DFT results

According to WC, Hg3ZnTe4 in Pc has a volume of 32.2 Å³/atom. According to SevenNet-l3i5 (machine-learned potential), ordered Rb0.25Li0.75TaO3 in Im-3 has a volume of 11.6 Å³/atom. Measurements on K3CeP2S8 (P21/c) find a volume of 26.32 Å³/atom (diffraction). According to r²SCAN, K3CeP2S8 in P21/c has a volume of 26.8 Å³/atom. At the MACE-MPA-0 (machine-learned potential) level, ordered Sc0.5Ga0.25Al0.25N in I-4 (+3% strain applied along the [110] axis) shows a volume of 12.9 Å³/atom.